Crystal; Space group; Case; Functional; Remark; Calculated Eg [eV]; experiment
CaMgAsI; Pmm2; -; hybrid DFT (HSE06); -; 1.82; -
InGa3Sb2N6; P3m1; on the lattice of InGa3Al2N6; DFT-PBE; -; 0.00; -
AlInGaN3; I4mm; at the lattice parameters of ScInGaN3; DFT-PBE; -; 0.37; -
tetrataenite (FeNi); -; -; DFT (r2SCAN); -; 0.00; -
Cu2FeGeS4; Fmm2; +3% [010]/[001] shear strain; DFT-PBE; -; 0.16; -
Mg2ZnSe2S; Cmc2_1; -; HSE06@PBE; -; 3.49; -
Ga3AlO6; R3; uniaxial strain ε = +1.2% along [1-100]; optB88-vdW; -; 3.26; Al0.5Ga1.5O3 (alloy, monoclinic beta, C2/m): band gap 5.15 eV (film, XPS energy loss onset)
Hf3TiO8; P-4m2; pressurized to 12 GPa; PBE0; -; 4.60; -
GaAl2P3; I-4m2; under biaxial strain of -2% in the (100) plane; DFT-PBEsol; -; 1.14; -
ZrVN2; P-6m2; pressurized to 7.5 GPa; DFT (LDA); -; 0.00; -
HfSn3S8; R-3m; -0.5% uniaxial strain along [1-100]; DFT-PBEsol; doubtful: the k-points may have missed a band edge, or a crossing of bands; 0.62; -
In2GaBAs4; I-4; under biaxial strain of -2% in the (100) plane; DFT-PBEsol; -; 0.45; -